DFT results

Q: What does PBEsol give for kotulskite (palladium monotelluride) [P6_3/mmc, No. 194]?
A: The volume is 21 Å³ per atom.
Measurements on PdTe (P63/mmc) find a volume of 21.17 Å³/atom (diffraction).

Q: What does rev-vdW-DF2 give for Ti3S5Te [P31m]?
A: The volume is 20 Å³ per atom.

Q: What does HSE06 give for MoTa11 [Immm, No. 71]?
A: The volume is 18 Å³ per atom.

Q: What does PBEsol give for Ta2O5 (tantalum pentoxide) [C2/m, No. 12] (-0.75% isotropic strain within the (010) plane)?
A: The volume is 18 Å³ per atom.
Experimentally, unstrained Ta2O5 (Pmmm) has a volume of 12.73 Å³/atom (diffraction).

Q: What does MACE-MPA-0 (machine-learned potential) give for Au6SnTi [C2/m, No. 12] (+0.75% isotropic strain within the (001) plane) (remark: doubtful: it relaxed to a cell whose proportions differ from the given one's by over 8%)?
A: The volume is 19 Å³ per atom.

Task: estimate the OFR2 result for Ir3Mn2Zn [P4/mmm, No. 123] (remark: not the ground state; doubtful: it relaxed to a cell whose proportions differ from the given one's by over 8%).
Answer: volume 13 Å³ per atom

Q: What does HSE06+D3 give for Al5GaIn2S4Te4 [Cm, No. 8]?
A: The volume is 27 Å³ per atom.

Q: What does PBEsol give for BC2Sc2W2 [P1, No. 1] (-0.8% isotropic strain within the (001) plane)?
A: The volume is 13 Å³ per atom.

Task: estimate the MACE-MPA-0 (machine-learned potential) result for TlTe (thallium monotelluride) [I4/mcm, No. 140].
Answer: volume 36 Å³ per atom
Experimentally, TlTe (P42/nmc) has a volume of 31.97 Å³/atom (diffraction).

Q: What does PBEsol give for FeGa5Y [P4/mmm, No. 123]?
A: The volume is 17 Å³ per atom.

Task: estimate the PBEsol result for AgGdO2 [P6_3/mmc, No. 194].
Answer: volume 17 Å³ per atom

Q: What does PBEsol give for Ag4In3Y2 [P-3m1, No. 164]?
A: The volume is 21 Å³ per atom.

Q: What does MACE-MPA-0 (machine-learned potential) give for Co4Ge4TiZr3 [Pm, No. 6] (under uniaxial strain of +1.6% in the [100] direction)?
A: The volume is 15 Å³ per atom.

Q: What does r2SCAN+D3(BJ) give for Ni2Se3S [C2/m] (C2/m order with 29% unlike pairs)?
A: The volume is 17 Å³ per atom.

Task: estimate the r2SCAN result for AlNb4Mo5 [P4/mmm].
Answer: volume 16 Å³ per atom

Q: What does r2SCAN give for AgAuHf [I4mm, No. 107]?
A: The volume is 18 Å³ per atom.

Q: What does r2SCAN+rVV10 give for CoMn5Ni [R3m, No. 160] (-1% isotropic strain within the (0001) plane)?
A: The volume is 10 Å³ per atom.

Q: What does PET-OMat-S (machine-learned potential) give for AgAl6Cu2Pt [P3m1, No. 156]?
A: The volume is 16 Å³ per atom.

Q: What does r2SCAN give for CoAgCu3 [R3m]?
A: The volume is 13 Å³ per atom.

Q: What does rev-vdW-DF2 give for Hf2SnS5Te [P3m1]?
A: The volume is 24 Å³ per atom.

Q: What does PET-OMAD-S (machine-learned potential) give for TiC [P63/mmc]?
A: The volume is 11 Å³ per atom.
Measurements on TiC (Fm-3m) find a volume of 10.13 Å³/atom (diffraction).

Q: What does PET-OMat-S (machine-learned potential) give for CoGe (cobalt monogermanide) [F-43m, No. 216]?
A: The volume is 18 Å³ per atom.

Q: What does LDA give for NbAlF3 [Pm-3m]?
A: The volume is 14 Å³ per atom.

Q: What does r2SCAN give for Hg3PbSSe3 [P3m1, No. 156] (-1.5% isotropic strain within the (0001) plane)?
A: The volume is 30 Å³ per atom.

Q: What does PBEsol give for F6NiRh [R-3, No. 148]?
A: The volume is 12 Å³ per atom.

Task: estimate the PBEsol+U result for Ca3Mg4Sr [P4/mmm, No. 123].
Answer: volume 31 Å³ per atom

Task: estimate the SevenNet-l3i5 (machine-learned potential) result for GeSi5Ti3 [I4mm, No. 107].
Answer: volume 15 Å³ per atom

Task: estimate the PET-OMAD-S (machine-learned potential) result for La4Ge2SSe [Cmmm].
Answer: volume 28 Å³ per atom

Q: What does MACE-MPA-0+D3(BJ) (machine-learned potential) give for wolframite-type gallium tantalate [P2/c, No. 13] (+2% isotropic strain within the (001) plane)?
A: The volume is 11 Å³ per atom.

Q: What does LDA give for O4PdPtRb2 [Amm2, No. 38] (-1.2% isotropic strain within the (100) plane)?
A: The volume is 19 Å³ per atom.

Q: What does PBEsol give for HfMgO6Sc2 [P-6m2, No. 187]?
A: The volume is 12 Å³ per atom.

Q: What does MACE-MPA-0+D3(BJ) (machine-learned potential) give for CO2 (carbon dioxide) [R-3c, No. 167]?
A: The volume is 16 Å³ per atom.
In the lab, CO2 (Pa-3) shows a volume of 14.82 Å³/atom (150 K, diffraction).